Calculated properties

Formula; Symmetry; System; observed; Method; Remark; Result
Au2 Rb1 Sb2; C2/m; (3 1 -1) surface; -; r2SCAN+rVV10; -; work function φ 3.9 eV
stannite CZGeS; -; -; -; r2SCAN, averaged at 300 K, over all directions; -; direction-averaged hole mass 0.78 m0
perovskite NaSbO3; Pnma; -; volume 11.21 Å³/atom (diffraction); HSE06 hybrid DFT; -; atomic volume 11 Å³/atom
Au1 Be2 Zr2; P4/mbm; (3 0 1) surface; -; r2SCAN meta-GGA; -; work function φ 3.9 eV
HfZr3N; Pmn21; (001) surface; -; r2SCAN meta-GGA; -; γ_surf 2.1 J/m2
B2 Cl1 La1 O4; P-1; -; -; r2SCAN+rVV10; -; net magnetization 0.0 μ_B/atom
K2Si; R-3m; (01-15) surface; -; r2SCAN+rVV10; -; work function φ 2.1 eV
C1 Ge1 Mn2 Y1; Cmcm; (1 1 2) surface; -; r2SCAN meta-GGA; on (112), next to Mn; r2SCAN activation energy for CH4 dissociation from the gas phase 1.151 eV
SrAl2Se4; Cccm; -; -; HSE06 hybrid DFT; -; theoretical band gap 4.0 eV
Cu2 Gd3 Sb4 Zn1; I-42d; -; -; r2SCAN meta-GGA; -; theoretical band gap 0.0 eV
Cd1 Rh2 Si1; P4/mmm; -; -; r2SCAN meta-GGA; -; incompressibility 184 GPa
MgGa(HPO4)(PO4)·2H2O; P21; -; -; r2SCAN+rVV10; -; atomic volume 10 Å³/atom